First-principles data

| Compound | Space group | Case | Theory | Volume [Å³ per atom] | measured |
|---|---|---|---|---|---|
| L12 Ni3Pd | - | ferromagnetic order | PBE | 12 | - |
| Si4GeC3 | P-43m | - | PBEsol | 13 | - |
| CsCl-type ScRu | - | - | RPBE | 17 | volume = 16.43 Å³/atom (diffraction) |
| C | R-3m | -1.2% (0001) biaxial strain | GFN1-xTB (tight binding) | 9 | unstrained C (Fd-3m): volume = 5.67 Å³/atom (323 K, diffraction) |
| berlinite AlPO4 | - | - | PET-OMat-S (machine-learned potential) | 14 | volume = 12.89 Å³/atom (diffraction) |
| potassium lanthanum chromium oxide (KLaCr2O6) | P4/mmm | - | r2SCAN | 11 | - |
| In2GaN3 | Pm | - | PBEsol | 14 | - |
| IrCo5 | Amm2 | -1% biaxial strain in the (100) plane | SevenNet-l3i5 (machine-learned potential) | 11 | - |
| TlBi intermetallic | Pm-3m | at a pressure of 0.5 GPa | PBEsol | 29 | - |
| bismuth sulfide (Bi2S3) | R-3m | - | PET-OMat-S (machine-learned potential) | 24 | Bi2S3 (Pnma): volume = 24.91 Å³/atom (diffraction) |
| Ru7Co intermetallic | P4/mmm | - | PBEsol | 13 | - |
| Ge4S2SeTe | Pm | Pm configuration, 22% heteroatomic pairs | rev-vdW-DF2 | 23 | - |